First-principles data

crystal & symmetry & functional & volume [Å³ per atom] & experiment \\
\hline
Mo$_4$ZrSc$_3$C$_8$ & P$\bar{3}$m1 & PBEsol & 10.9 & - \\
GaAl3N4 & P-3m1 & HSE06 & 8.6 & - \\
Hf$_5$H$_3$ & R$\bar{3}$m & PBEsol & 14.4 & - \\
BN & Amm2 & r²SCAN+D4 & 7.9 & BN (F-43m): volume = 5.91 Å³/atom (diffraction) \\
TiAgOF$_3$ & Pc & optB86b-vdW & 13.4 & - \\
CoThC$_2$ & Amm2 & r²SCAN & 13.1 & - \\
PtCs$_2$F$_6$ & P$\bar{3}$m1 & r²SCAN+rVV10 & 17.9 & - \\
ZnLi$_2$Sb & Fm$\bar{3}$m & r²SCAN+rVV10 & 17.2 & - \\